Computed values

monoclinic Li2Br3(ClO4) (space group P2, #3) | HSE06 hybrid DFT | computed E_g (direct): 3.47 eV
Cs2KLuF6 (space group Fm-3m) | HSE06 hybrid DFT | computed E_g (direct): 8.50 eV
tetragonal RaAgTeF (space group P4/nmm, #129) | r2SCAN+rVV10 | computed E_g (direct): 1.81 eV
LiHgB3O6 (space group P21/c) | HSE06 hybrid DFT | computed E_g (direct): 5.35 eV | computed electronic band gap E_g with SOC included: 5.29 eV | mass per unit volume: 4.33 g cm⁻³ | decomposition energy (negative if stable): 37 meV per atom
AgAlWO5 (space group Cc) | HSE06 hybrid DFT | computed E_g (direct): 3.69 eV
tetragonal strontium molybdate (space group I41/amd, #141) | HSE06 hybrid DFT | computed E_g (direct): 5.42 eV
GaAlCl4 (space group I41/a) | HSE06 hybrid DFT | computed E_g (direct): 5.33 eV
monoclinic Na2Ti2O4(OH)2·H2O (space group P2, #3) | HSE06 hybrid DFT | computed E_g (direct): 4.25 eV
Mg3ZrN3F (space group Pm-3m) | HSE06 hybrid DFT | computed E_g (direct): 2.66 eV
FrPb2Ta3O10 (space group Amm2) | HSE06 hybrid DFT | computed E_g (direct): 4.54 eV
orthorhombic RbGaGe2O6 (space group Fdd2, #43) | r2SCAN meta-GGA | computed E_g (direct): 3.94 eV
orthorhombic magnesium orthogermanate (space group Imma, #74) | HSE06 hybrid DFT | computed E_g (direct): 5.06 eV [expt.: Mg2GeO4 (spinel, Fd-3m): optical gap = 5.1 eV (film, spectroscopic ellipsometry)]
orthorhombic HgCdS2 (space group Pmn21, #31) | r2SCAN+rVV10 | computed E_g (direct): 0.78 eV
monoclinic NaSbBr2F2 (space group C2/c, #15) | r2SCAN meta-GGA | computed E_g (direct): 3.55 eV
Mg6SiN2Se (space group P4/mmm) | HSE06 hybrid DFT | computed E_g (direct): 0.65 eV | mass per unit volume: 3.10 g cm⁻³
tetragonal mercury indium selenide (space group P-4m2, #115) | HSE06+D3 | computed E_g (direct): 0.88 eV | mass per unit volume: 6.14 g cm⁻³ [expt.: HgIn2Se4 (defect chalcopyrite, I-4): density = 6.3 g/cm³; HgIn2Se4 (I-4): band gap = 1.58 eV (experimental column of Table 2)]